First-principles data

r2SCAN run on NaNbSe₂ (No. 194), +2.4% biaxial strain in the (0001) plane finished: harmonic mean of the directional hole effective masses = 0.692 m₀
optB88-vdW run on Ga₂InP₃ (No. 156) finished: electron band mass = 0.08 m₀
TPSS run on cubic ZrO₂ finished: V/N = 11.1 Å³/atom; vs observed: volume = 11.34 Å³/atom (diffraction)
PBE run on VNbN2 (P3m1) finished: enthalpy of formation = -0.77 eV atom⁻¹
LDA run on Ta₃Co₃Ge₂Si (No. 174) (remark: doubtful: it includes the strain energy of another functional's geometry) finished: enthalpy of formation = -0.52 eV atom⁻¹
PBE run on AlB2-type ScB₂, at 12 GPa finished: V/N = 9.5 Å³/atom; vs observed: ScB2 (P6/mmm) at ambient pressure: volume = 10.08 Å³/atom (diffraction)
PBEsol run on HfCoNiSi₂ (No. 119) finished: electronic DOS g(EF) = 0.716 states/eV per atom, spin polarisation in the vicinity of the Fermi level = 10.03 %, maximum local spin moment = 0.293 μ_B
PBEsol run on cubic CsCdCl3 (Pm-3m), +1% biaxial strain in the (001) plane finished: lowest optical phonon frequency at Γ (imaginary shown as negative) = 47.16 cm^-1, orientationally averaged electronic relative permittivity εr,∞ = 3.560, directionally averaged long-wavelength refractive index = 1.887, extraordinary minus ordinary refractive index = 0.002; vs observed: unstrained CsCdCl3 (P63/mmc): refractive index = 1.75 (at 589 nm, along c, grain immersion in white light)
LDA run on Nb₄NiSi (No. 124) finished: DOS within ~0.4 eV of EF = 0.895 states/eV per atom
PBE run on CsInOS (No. 25) finished: enthalpy of formation = -1.05 eV atom⁻¹
TPSS run on NbAs (No. 109), +2.4% uniaxial strain along [001] finished: energy relative to the unstrained structure = 4.704 meV/atom, stress along the uniaxial loading direction (positive for tension) = 3.552 GPa
LDA run on SrCaZrTiO6 (P-42c), +2% uniaxial strain along [001], other dimensions held finished: electron band mass = 1.09 m₀
PBEsol run on MgCdZnO3 (Cm), +1.5% biaxial strain in the (001) plane, other dimensions held finished: energy relative to the unstrained structure = 4.301 meV/atom, mean biaxial stress (tension positive) = 3.650 GPa
PW91 run on SrAl₄ (No. 139), -1.5% biaxial strain in the (110) plane finished: DOS within ~0.2 eV of EF = 0.251 states/eV per atom, energy relative to the unstrained structure = 3.761 meV/atom, mean biaxial stress (tension positive) = -1.853 GPa
HSE06@PBE run on BaSrF₂Cl₂ (No. 74) finished: calculated minimum direct band gap = 7.088 eV
HSE06@PBE run on Li₂TaNbO₆ (No. 83) finished: calculated minimum direct band gap = 4.249 eV
LDA run on C15 ThMg₂ finished: DOS within ~0.2 eV of EF = 0.894 states/eV per atom
r2SCAN run on PtSn4 (Ccce) finished: V/N = 24.0 Å³/atom; vs observed: volume = 23.39 Å³/atom (diffraction)
SevenNet-l3i5 (machine-learned potential) run on PdPtSi₂ (No. 26) finished: enthalpy of formation = -0.61 eV atom⁻¹
PET-OMAD-S (machine-learned potential) run on ordered Na₀.₅Li₀.₅S (No. 194), -1.6% uniaxial strain along [1-100] finished: V/N = 18.9 Å³/atom
PET-OMat-S (machine-learned potential) run on In₂NP (No. 156), +1.6% biaxial strain in the (10-10) plane finished: energy relative to the unstrained structure = 4.480 meV/atom, mean biaxial stress (tension positive) = 2.163 GPa
SevenNet-l3i5 (machine-learned potential) run on LaCr₂B₆ (No. 71) (remark: without LO-TO splitting) finished: highest Γ-point phonon frequency = 878 cm^-1
PET-OMat-S (machine-learned potential) run on Nb₂VRe (No. 10), -1% uniaxial strain along [010] finished: energy relative to the unstrained structure = 0.736 meV/atom, stress along the uniaxial loading direction (positive for tension) = -1.511 GPa
MACE-MPA-0 (machine-learned potential) run on Cr₂MnB₂ (No. 127) (remark: not the ground state) finished: enthalpy of formation = -0.47 eV atom⁻¹
PET-OMat-S (machine-learned potential) run on Co₂Cu₃ (No. 166), +0.5% biaxial strain in the (0001) plane finished: energy relative to the unstrained structure = 0.594 meV/atom, mean biaxial stress (tension positive) = 1.654 GPa
PET-MAD-S 1.6 (machine-learned potential) run on Au₂Ag₃Zn₃ (No. 99) finished: lowest optical phonon frequency at Γ (imaginary shown as negative) = 60.24 cm^-1
SevenNet-l3i5 (machine-learned potential) run on Hf2TiSnO8 (Immm), +1.5% uniaxial strain along [010], other dimensions held finished: energy relative to the unstrained structure = 3.108 meV/atom, stress along the uniaxial loading direction (positive for tension) = 5.375 GPa
MACE-MPA-0+D3(BJ) (machine-learned potential) run on half-Heusler LuNiBi, -1.5% biaxial strain in the (001) plane (remark: without LO-TO splitting) finished: highest Γ-point phonon frequency = 177 cm^-1
TPSS run on Cu₅HgSbO₆ (No. 163) (remark: doubtful: it includes the strain energy of another functional's geometry) finished: enthalpy of formation = -0.58 eV atom⁻¹
LDA run on CaGe₂ (No. 139) finished: enthalpy of formation = -0.34 eV atom⁻¹
PBE run on CsAg₃O₂ (No. 164), +1.6% biaxial strain in the (0001) plane finished: V/N = 28.2 Å³/atom
WC run on Ba (Im-3m) finished: V/N = 58.1 Å³/atom; vs observed: volume = 62.50 Å³/atom (5 K, diffraction)